At the DSH level, GeSnO3 (R-3c) shows a computed smallest direct gap of 4.002 eV. According to r2SCAN, InFeB2O6 (R-3, rhombohedral) (uniaxial [11-20] strain of +1%) (remark: not the ground state; without LO-TO splitting) has a top optical phonon of 1227 cm⁻¹. At the r2SCAN+D4 level, orthorhombic Sb2Se3 (-3% biaxial (010) strain at constant perpendicular cell length) shows a computed band gap of 1.0 eV. Experimentally, unstrained Sb2Se3 (orthorhombic, Pnma) has a band gap of 1.2 eV (0 K, approximate). At the PBE0 level, GaBP2 (P-4m2) (-1.2% biaxial strain in the (110) plane) shows a computed smallest direct gap of 1.978 eV. At the PET-OMAD-S (machine-learned potential) level, CsScSSe (R3m, rhombohedral) shows a bulk modulus of 45 GPa. According to PET-OMAD-S (machine-learned potential), Cd2MgSeTe2 (C2, monoclinic) has a volume of 27 Å³ per atom. At the r2SCAN level, NbV2CN2 (Amm2) (on the lattice of NbMo2CN2) shows an electron-phonon coupling constant λ of 0.581 and an electrons' mean free path at 300 K of 1.980 nm. At the r2SCAN level, SrCa5O6 (C2/m, monoclinic) ((001) plane strained biaxially by -1%) shows a longest distance from Sr to its first shell of neighbours of 2.489 Å and a strain normal to the (001) plane of 0.596 %. At the r2SCAN level, tetragonal HfO2 (uniaxial [001] strain of +1.5%) shows a volume of 11 Å³ per atom. Experimentally, unstrained HfO2 (P21/c) has a volume of 11.53 Å³/atom (diffraction). According to BEEF-vdW, HfTe3 (P21/m, monoclinic) has an energy of formation of -0.6 eV per atom. At the HSE06 level, Ag2CuGeS4 (I-4, tetragonal) shows a volume of 21 Å³ per atom. At the r2SCAN level, LaCu2Ga3 (P6/mmm, hexagonal) ((10-10) plane strained biaxially by +1.6%) shows a density of states within about 0.2 eV of the Fermi level of 0.281 states/eV per atom, an energy relative to the unstrained cell of 4.960 meV/atom and a mean in-plane stress, positive in tension of 2.788 GPa.